First-principles data

| Crystal | Symmetry | System | experimental value | Method | Remark | Result |
|---|---|---|---|---|---|---|
| V2CO | R-3m | - | - | DFT-r2SCAN | - | net magnetic moment μ 0.00 Bohr magnetons per atom |
| C15 LaPt2 | Fd-3m | compare: elements | volume = 19.58 Å³/atom (diffraction) | RPBE | - | volume calculated with the RPBE functional 20.69 Å³/atom; RPBE formation energy -1.060 eV per atom |
| CaPrAlO4 | I4mm | - | - | DFT-r2SCAN | 4f moments left out | net magnetic moment μ 0.00 Bohr magnetons per atom |
| Na2TiN2 | I-42d | - | - | HSEsol | - | formation enthalpy -0.81 eV per atom |
| Ca2FeNbO6 | R3 | - | - | r²SCAN+U | - | volume 12.6 Å³/atom |
| AgBr9 | C2 | - | - | DFT-HSE06 | - | computed band gap 1.88 eV |
| LuZrNS2 | P21/c | compare: mixture | - | DFT (LDA) | - | LDA equilibrium volume 16.79 Å³/atom; LDA-calculated formation enthalpy ΔH_f at 0 K -1.983 eV per atom |
| CdVO3 | R-3c | - | - | DFT-r2SCAN | - | formation enthalpy -2.07 eV per atom |
| Sr2FeSbO6 | C2/m | - | - | DFT-HSE06 | - | formation enthalpy -2.26 eV per atom |
| Tl2HgSnS4 | I-42m | - | - | DFT-r2SCAN | - | formation enthalpy -0.43 eV per atom |
| PbSn2F6 | P1 | - | - | r²SCAN+rVV10 | - | volume 17.2 Å³/atom |
| Ta2GeN | P63/mmc | - | - | DFT-r2SCAN | - | net magnetic moment μ 0.00 Bohr magnetons per atom |